G0W0+BSE gives MgZnTe$_2$ (Pmc2$_1$) a refractive index at 589 nm including excitonic effects of 2.774.

LDA predicts that Cd$_2$HgMgSSe$_3$ (Pm) has a formation enthalpy of -0.66 eV/atom.

HSE06 gives Hf4AuN2S (P-6m2) a formation enthalpy of -1.36 eV/atom.

In experiments on NbN (hexagonal epsilon-NbN, P63/mmc) at ambient pressure, the shear modulus is 200.5 GPa (ceramic, 300 K, ultrasonic interferometry). In experiments on NbN (hexagonal) at ambient pressure, the Young's modulus is 480 GPa. r2SCAN predicts that WC-type niobium nitride (P$\bar{6}$m2) (at 5 GPa) has a N(E) within ~0.2 eV of E$_F$ of 0.090 states/eV per atom, a Hill shear modulus of 235.8 GPa, an isotropic Young's modulus in the Voigt–Reuss–Hill (VRH) scheme of 578.6 GPa, a single-crystal elastic constant C11 of 631.2 GPa, a single-crystal elastic constant C12 of 232.8 GPa and a single-crystal elastic constant C13 of 154.3 GPa.